crystal & space group & system & method & result & lab value \\
\hline
Bi2OS2 & P4/nmm & +1% biaxial strain in the (001) plane & HSE06+D3 & lattice parameter a 3.967 Å; c-axis lattice parameter 13.86 Å; D$_{calc}$ 7.588 g/cc; ⟨d$_{NN}$⟩ 2.495 Å; shortest center-to-vertex distance in the O coordination polyhedron 2.336 Å; d$_{max}$ from O to its first coordination shell 2.336 Å & unstrained Bi2OS2 (P4/nmm): a = 3.961, c = 13.808 Å (powder XRD) \\
In$_2$Al$_2$NSb$_3$ & Pmm2 & - & r2SCAN & lattice parameter a 4.052 Å; cell parameter along the b axis 8.666 Å; c-axis lattice parameter 5.884 Å; D$_{calc}$ 5.327 g/cc; ⟨d$_{NN}$⟩ 2.407 Å; average distance between Al and its 2 nearest neighbours 2.395 Å & - \\
La$_2$Ge$_2$Se & R$\bar{3}$m & under 4 GPa & r2SCAN & lattice parameter a 4.281 Å; c-axis lattice parameter 23.35 Å; D$_{calc}$ 6.747 g/cc; ⟨d$_{NN}$⟩ 2.842 Å; shortest center-to-vertex distance in the Se coordination polyhedron 3.080 Å; d$_{max}$ from Se to its first coordination shell 3.080 Å & - \\
Hg5Se4Te & R3m & - & r2SCAN & lattice parameter a 4.428 Å; c-axis lattice parameter 54.25 Å; D$_{calc}$ 7.822 g/cc; ⟨d$_{NN}$⟩ 2.689 Å; shortest center-to-vertex distance in the Se coordination polyhedron 2.655 Å; d$_{max}$ from Se to its first coordination shell 2.699 Å & - \\
CdI2-type SnSe$_2$ & - & under 4 GPa & r²SCAN+D3(BJ) & lattice parameter a 3.769 Å; c-axis lattice parameter 5.806 Å; D$_{calc}$ 6.433 g/cc; ⟨d$_{NN}$⟩ 2.683 Å; shortest center-to-vertex distance in the Se coordination polyhedron 2.683 Å; d$_{max}$ from Se to its first coordination shell 2.683 Å & SnSe2 (CdI2-type layered, P-3m1) at ambient pressure: a = 3.83 Å (single crystal, HRTEM); SnSe2 (trigonal, P-3m1) at ambient pressure: density = 6.01 g/cm³ \\
MgSbSe$_2$I & C2/m & under uniaxial strain of +1.6% in the [100] direction & r2SCAN & lattice parameter a 13.76 Å; cell parameter along the b axis 4.043 Å; c-axis lattice parameter 10.33 Å; D$_{calc}$ 4.983 g/cc; ⟨d$_{NN}$⟩ 2.700 Å; shortest center-to-vertex distance in the I coordination polyhedron 2.847 Å & - \\
ScInN2 & R-3m & at 15 GPa & r2SCAN & lattice parameter a 3.198 Å; c-axis lattice parameter 15.32 Å; D$_{calc}$ 6.894 g/cc; ⟨d$_{NN}$⟩ 2.229 Å; shortest center-to-vertex distance in the In coordination polyhedron 2.277 Å; d$_{max}$ from In to its first coordination shell 2.277 Å & - \\
InAlP$_2$ & R3m & biaxially strained by +3% in the (11$\bar{2}$0) plane & r2SCAN & lattice parameter a 4.095 Å; c-axis lattice parameter 40.71 Å; D$_{calc}$ 3.518 g/cc; ⟨d$_{NN}$⟩ 2.462 Å; shortest center-to-vertex distance in the Al coordination polyhedron 2.404 Å; d$_{max}$ from Al to its first coordination shell 2.496 Å & - \\
AgAl$_3$ & Cmcm & - & r2SCAN & lattice parameter a 8.017 Å; cell parameter along the b axis 8.040 Å; c-axis lattice parameter 4.055 Å; D$_{calc}$ 4.799 g/cc; ⟨d$_{NN}$⟩ 2.799 Å & - \\
LiCa$_2$PO & P4/mmm & - & HSE06 & lattice parameter a 4.645 Å; c-axis lattice parameter 3.985 Å; D$_{calc}$ 2.589 g/cc; ⟨d$_{NN}$⟩ 2.338 Å & - \\
Ta2BP & P63/mmc & - & r2SCAN & lattice parameter a 3.336 Å; c-axis lattice parameter 11.59 Å; D$_{calc}$ 12.00 g/cc; ⟨d$_{NN}$⟩ 2.347 Å & - \\
In2Al3N5 & R3m & - & r2SCAN & lattice parameter a 3.256 Å; c-axis lattice parameter 40.51 Å; D$_{calc}$ 5.098 g/cc; ⟨d$_{NN}$⟩ 1.929 Å; shortest center-to-vertex distance in the Al coordination polyhedron 1.854 Å; d$_{max}$ from Al to its first coordination shell 1.972 Å & - \\